Calculated properties

Formula; Symmetry; Case; Theory; Remark; Result; lab value
Mo2CoS4; C2/m; -; PET-OMAD-S (machine-learned potential); -; volume per atom 14.5 Å³ per atom; volume 15.82 Å³/atom (diffraction)
Al3PAs2(11-20); P3m1; 4.0 Å film; vdW-DF-cx; -; ionization energy 5.65 eV; -
GaBPAs; R3m; neutral Ga on the As site (GaAs), 28-atom cell, from the pure elements; r2SCAN meta-GGA; doubtful: it includes the strain energy of another functional's geometry; defect formation energy 1.35 eV; -
GeC; R-3m; -; CHGNet 0.3.0 (machine-learned potential); -; volume per atom 12.8 Å³ per atom; -
Y2Si3N4O3; P-421m; (100) surface, 11.5 Å film; DFT (PBEsol); -; ionization energy 4.61 eV; -
zinc-blende SiGe(110); -; 9.9 Å film, hydrogen-capped; DFT (PBEsol); doubtful: it includes the strain energy of another functional's geometry; surface energy referenced to the bulk and molecular H2 0.287 J/m²; -
Pd4Co2Si3; Amm2; -; DFT (PBEsol); -; ΔHf -0.62 eV/atom; -
L10 PdPt; P4/mmm; (110) surface, 17.5 Å film; rev-vdW-DF2; doubtful: it includes the strain energy of another functional's geometry; specific surface energy 2.08 J/m²; -
GaAl5As6; Pm; -; DFT (PBEsol); -; volume per atom 22.9 Å³ per atom; -
WMoSTeSe2; Pm; -; PBE+D3(BJ); -; ΔHf -0.57 eV/atom; -
RbLuOS; R3m; neutral missing Lu atom (VLu), 28-atom cell; r2SCAN+rVV10; -; "cell spin magnetic moment 1.049 μB; largest single-site spin moment (m_max) 0.342 μB"; -
BaCo2As2(101); I4/mmm; 7.3 Å film; DFT (PBE); -; mean density of states in a window of roughly ±0.2 eV centred on EF 0.604 states/eV per atom; -
NbMoS2Se2; P-6m2; neutral Mo vacancy, 24-atom cell, from the pure elements; optB88-vdW; doubtful: it includes the strain energy of another functional's geometry; defect formation energy 4.73 eV; -
3R-niobium diselenide; R3m; two-dimensional crystal, 3 layers; DFT-LDA; -; mean density of states in a window of roughly ±0.2 eV centred on EF 0.861 states/eV per atom; -
Ge2S3Se; R-3m; -; DFT (PBE); doubtful; mean density of states in a window of roughly ±0.4 eV centred on EF 0.191 states/eV per atom; -
CoCuGe2(100); Pmn2_1; 3.5 Å film; DFT (PBE); -; specific surface energy 1.12 J/m²; -